We ran GGA-PBE on stishovite (SiO2) in P42/mnm and found that its modulus of rigidity (Hill average) is 201.7 GPa, its Hill-averaged Young's modulus is 484.4 GPa, its C<sub>11</sub> is 391.6 GPa, its C<sub>12</sub> is 164.2 GPa and its C<sub>13</sub> is 176.4 GPa. Measurements on SiO2 (P42/mnm) find a shear modulus of 220 GPa (stishovite, 298 K, Voigt-Reuss-Hill average), a Young's modulus of 531 GPa (ultrasonic sound velocities), a C11 of 453 GPa (stishovite (rutile structure), 298 K), a C12 of 199 GPa (single crystal, Brillouin scattering) and a C13 of 203 GPa (stishovite (rutile structure), 298 K). When Zr<sub>2</sub>SrPbO<sub>6</sub> in Fm-3m, #225 is calculated with SevenNet-0 (machine-learned potential), the modulus of rigidity (Hill average) is 78.02 GPa, the Hill-averaged Young's modulus is 201.2 GPa, the C<sub>11</sub> is 301.4 GPa, the C<sub>12</sub> is 88.10 GPa, the C<sub>44</sub> is 63.17 GPa and the VRH Poisson's ratio is 0.289. We ran PET-OMat-S (machine-learned potential) on Ni<sub>4</sub>RuSi<sub>10</sub> in Immm, #71 and found that its modulus of rigidity (Hill average) is 44.49 GPa, its Hill-averaged Young's modulus is 121.9 GPa, its VRH Poisson's ratio is 0.370, its polycrystalline longitudinal elastic wave velocity v<sub>l</sub> is 6.563 km/s, its polycrystalline transverse sound velocity is 2.984 km/s and its Debye temperature from elastic constants is 418.9 K. When ZnY<sub>4</sub>As<sub>4</sub>O in P-43m, #215 is calculated with SevenNet-0 (machine-learned potential), the modulus of rigidity (Hill average) is 31.93 GPa, the Hill-averaged Young's modulus is 81.43 GPa, the C<sub>11</sub> is 88.61 GPa, the C<sub>12</sub> is 46.16 GPa and the C<sub>44</sub> is 42.00 GPa. We ran CHGNet 0.3.0 (machine-learned potential) on NbTaLi<sub>2</sub>O<sub>6</sub> in R-3, #148 and found that its modulus of rigidity (Hill average) is 77.02 GPa, its Hill-averaged Young's modulus is 192.0 GPa, its C<sub>11</sub> is 220.8 GPa, its C<sub>12</sub> is 54.83 GPa, its C<sub>13</sub> is 91.80 GPa and its C<sub>33</sub> is 219.7 GPa. When NaCl-type SnTe is calculated with rVV10 (remark: doubtful: the cell's symmetry or starting geometry may have kept it from a lower structure), the modulus of rigidity (Hill average) is 26.69 GPa, the Hill-averaged Young's modulus is 65.73 GPa, the VRH Poisson's ratio is 0.231, the polycrystalline longitudinal elastic wave velocity v<sub>l</sub> is 3.551 km/s, the polycrystalline transverse sound velocity is 2.100 km/s and the Debye temperature from elastic constants is 214.2 K. Experimentally, SnTe (Fm-3m) has a shear modulus of 20.8 GPa (isotropic average of measured elastic constants), a Young's modulus of 51.2 GPa (ultrasonic pulse echo), a Poisson's ratio of 0.267 (isotropic average of measured elastic constants), a longitudinal speed of sound of 3250 m/s (ultrasonic pulse echo), a transverse speed of sound of 1750 m/s (ultrasonic pulse echo) and a Debye temperature of 184 K (from elastic constants, ultrasonic pulse echo). When Al<sub>3</sub>NPAs in P3m1, #156 is calculated with PET-OMAD-S (machine-learned potential), the modulus of rigidity (Hill average) is 36.36 GPa, the Hill-averaged Young's modulus is 96.23 GPa, the C<sub>11</sub> is 128.5 GPa, the C<sub>12</sub> is 66.03 GPa, the C<sub>13</sub> is 58.13 GPa and the C<sub>33</sub> is 207.7 GPa. When V<sub>3</sub>MoO<sub>8</sub> in Cm, #8 is calculated with SevenNet-0 (machine-learned potential), the modulus of rigidity (Hill average) is 32.69 GPa, the Hill-averaged Young's modulus is 90.05 GPa, the VRH Poisson's ratio is 0.377, the polycrystalline longitudinal elastic wave velocity v<sub>l</sub> is 6.322 km/s, the polycrystalline transverse sound velocity is 2.806 km/s and the Debye temperature from elastic constants is 405.6 K. When PdCoGe<sub>2</sub> in P2<sub>1</sub>, #4 is calculated with SevenNet-l3i5 (machine-learned potential), the modulus of rigidity (Hill average) is 22.52 GPa, the Hill-averaged Young's modulus is 63.30 GPa, the VRH Poisson's ratio is 0.406, the polycrystalline longitudinal elastic wave velocity v<sub>l</sub> is 3.992 km/s, the polycrystalline transverse sound velocity is 1.592 km/s and the Debye temperature from elastic constants is 220.1 K. When SnGeTe2 in Pm is calculated with PET-OMat-S (machine-learned potential), the modulus of rigidity (Hill average) is 17.06 GPa, the Hill-averaged Young's modulus is 43.29 GPa, the VRH Poisson's ratio is 0.269, the polycrystalline longitudinal elastic wave velocity v<sub>l</sub> is 3.020 km/s, the polycrystalline transverse sound velocity is 1.699 km/s and the Debye temperature from elastic constants is 178.5 K. We ran r²SCAN on AlGa<sub>3</sub>In<sub>2</sub>N<sub>6</sub> in P3m1, #156 and found that its modulus of rigidity (Hill average) is 84.85 GPa, its Hill-averaged Young's modulus is 218.8 GPa, its C<sub>11</sub> is 293.1 GPa, its C<sub>12</sub> is 114.3 GPa and its C<sub>13</sub> is 98.31 GPa. We ran PET-OMAD-S (machine-learned potential) on Al<sub>8</sub>Cu<sub>3</sub>Pt in C222, #21 and found that its modulus of rigidity (Hill average) is 31.88 GPa and its Hill-averaged Young's modulus is 87.20 GPa. When In<sub>4</sub>BAsSb<sub>4</sub> in R3m, #160 is calculated with PET-OMAD-S (machine-learned potential), the modulus of rigidity (Hill average) is 20.81 GPa, the Hill-averaged Young's modulus is 54.67 GPa, the C<sub>11</sub> is 74.46 GPa, the C<sub>12</sub> is 32.54 GPa, the C<sub>13</sub> is 32.78 GPa and the C<sub>33</sub> is 97.34 GPa. We ran PET-OMAD-S (machine-learned potential) on TaTiGe<sub>2</sub> in Pmm2, #25 and found that its modulus of rigidity (Hill average) is 64.99 GPa and its Hill-averaged Young's modulus is 170.3 GPa. We ran MACE-MPA-0 (machine-learned potential) on Cd<sub>3</sub>CoO<sub>4</sub> in Pm, #6 and found that its modulus of rigidity (Hill average) is 20.97 GPa, its Hill-averaged Young's modulus is 58.75 GPa, its highest phonon frequency at q = 0 for the cell used in the calculation is 476.3 cm⁻¹, its VRH Poisson's ratio is 0.401, its polycrystalline longitudinal elastic wave velocity v<sub>l</sub> is 4.561 km/s and its polycrystalline transverse sound velocity is 1.855 km/s. We ran PET-MAD-S 1.6 (machine-learned potential) on wurtzite ZnS in P63mc and found that its modulus of rigidity (Hill average) is 33.11 GPa, its Hill-averaged Young's modulus is 86.65 GPa, its C<sub>11</sub> is 122.0 GPa, its C<sub>12</sub> is 56.35 GPa, its C<sub>13</sub> is 45.04 GPa and its C<sub>33</sub> is 142.5 GPa. Experiment gives ZnS (P63mc) a shear modulus of 33.3 GPa (single crystal), a Young's modulus of 87.3 GPa (single crystal), a C11 of 122 GPa (single crystal, ultrasonic), a C12 of 59 GPa (single crystal, ultrasonic), a C13 of 50.9 GPa and a C33 of 140.8 GPa. We ran PET-OMat-S+D3(BJ) (machine-learned potential) on Ga<sub>3</sub>InSe<sub>3</sub>S in P3m1, #156 and found that its modulus of rigidity (Hill average) is 19.42 GPa, its Hill-averaged Young's modulus is 48.36 GPa, its C<sub>11</sub> is 85.61 GPa, its C<sub>12</sub> is 24.51 GPa, its C<sub>13</sub> is 10.78 GPa and its C<sub>33</sub> is 42.51 GPa. When FeCoMnNi in Pmmm is calculated with MACE-MPA-0 (machine-learned potential), the modulus of rigidity (Hill average) is 85.64 GPa and the Hill-averaged Young's modulus is 215.8 GPa. As measured, FeCoMnNi (Fm-3m) has a shear modulus of 77 GPa (polycrystal). We ran MACE-MPA-0 (machine-learned potential) on InSc<sub>5</sub>N<sub>6</sub> in P2/m, #10 and found that its modulus of rigidity (Hill average) is 139.2 GPa and its Hill-averaged Young's modulus is 334.8 GPa. We ran r²SCAN on AlGaAs<sub>2</sub> in P3m1, #156 and found that its modulus of rigidity (Hill average) is 45.20 GPa, its Hill-averaged Young's modulus is 112.7 GPa, its C<sub>11</sub> is 140.7 GPa, its C<sub>12</sub> is 48.05 GPa and its C<sub>13</sub> is 31.51 GPa. We ran GFN1-xTB (tight binding) on Ga4AlAs5 in I-4 and found that its modulus of rigidity (Hill average) is 27.97 GPa, its Hill-averaged Young's modulus is 71.53 GPa, its VRH Poisson's ratio is 0.279, its empirical-model Hv is 4.224 GPa, its polycrystalline longitudinal elastic wave velocity v<sub>l</sub> is 4.357 km/s and its polycrystalline transverse sound velocity is 2.414 km/s. When ZrSrO<sub>2</sub>Se in P4/mmm, #123 is calculated with MACE-MPA-0 (machine-learned potential), the modulus of rigidity (Hill average) is 50.76 GPa, the Hill-averaged Young's modulus is 130.1 GPa, the C<sub>11</sub> is 229.5 GPa, the C<sub>12</sub> is 88.29 GPa, the C<sub>13</sub> is 34.61 GPa and the C<sub>33</sub> is 152.6 GPa. When Al<sub>2</sub>ScF<sub>9</sub> in P4/mmm, #123 is calculated with PET-MAD-S 1.6+D3(BJ) (machine-learned potential), the modulus of rigidity (Hill average) is 61.45 GPa, the Hill-averaged Young's modulus is 156.7 GPa, the C<sub>11</sub> is 296.7 GPa, the C<sub>12</sub> is 27.97 GPa, the C<sub>13</sub> is 23.96 GPa and the C<sub>33</sub> is 298.6 GPa. We ran SevenNet-0 (machine-learned potential) on Zn<sub>2</sub>SnMgO<sub>4</sub> in C2/m, #12 and found that its modulus of rigidity (Hill average) is 29.36 GPa, its Hill-averaged Young's modulus is 79.29 GPa, its VRH Poisson's ratio is 0.350, its polycrystalline longitudinal elastic wave velocity v<sub>l</sub> is 4.698 km/s, its polycrystalline transverse sound velocity is 2.256 km/s and its Debye temperature from elastic constants is 328.5 K.